First-principles data

Q: What does PET-OMAD-S (machine-learned potential) give for Hg2La (P6/mmm, No. 191)?
A: The incompressibility is 58 GPa.

Q: What does AM05 give for ZnKSb (P-6m2, No. 187)?
A: The calculated smallest direct gap is 0.635 eV.

In the lab, unstrained AuAl2 (Fm-3m) shows a volume of 18.00 Å³/atom (diffraction).
Q: What does PBEsol give for purple gold (AuAl2) (+0.8% biaxial strain parallel to (110))?
A: The V/N is 18.2 Å3/atom.

Task: estimate the r2SCAN result for TiSi3C4 (P-4m2) (+1% biaxial strain in the (001) plane).
Answer: electron band mass 0.38 m_0